DFT results

| Compound | Symmetry | Case | Method | Remark | Average volume per atom [Å³/atom] | measured |
|---|---|---|---|---|---|---|
| trigonal MoS2Se2Ti | P3m1 | - | GFN1-xTB (tight binding) | doubtful: it relaxed to a cell whose proportions differ from the given one's by over 8% | 18.6 | - |
| Mg2SnGeO6 | R3 | - | MACE-MPA-0+D3(BJ) (machine-learned potential) | - | 10.5 | - |
| CaCu2Si2 | I4/mmm | at 8 GPa | PBEsol | - | 14.8 | CaCu2Si2 (I4/mmm) at ambient pressure: volume 16.32 Å³/atom (diffraction) |
| In2GaSeS3 | P3m1 | at 3 GPa | PBE+D3 | - | 23.5 | - |
| orthorhombic CoFe2Pd | Cmmm | - | PET-OMat-S (machine-learned potential) | - | 12.7 | - |
| In2GaAlSb4 | P-4m2 | - | MACE-MPA-0 (machine-learned potential) | - | 32.8 | - |
| NaBiTi2O6 | C2/m | -1% biaxial strain in the (100) plane | PBE | - | 15.6 | - |
| tetragonal NbP | I4_1md | (110) in-plane biaxial strain of +1.5% | PET-MAD-S 1.6 (machine-learned potential) | - | 16.4 | - |
| orthorhombic Ge3Ni4Si | Pmn2_1 | - | LDA | - | 12.4 | - |
| tetragonal Cl3K2Na | I4/mmm | (001) in-plane biaxial strain of -2% | vdW-DF-cx | - | 27.8 | - |
| rhombohedral Pb3Si | R3m | - | PBE | - | 37.3 | - |
| trigonal CGePbSn | P3m1 | - | PBEsol | - | 23.0 | - |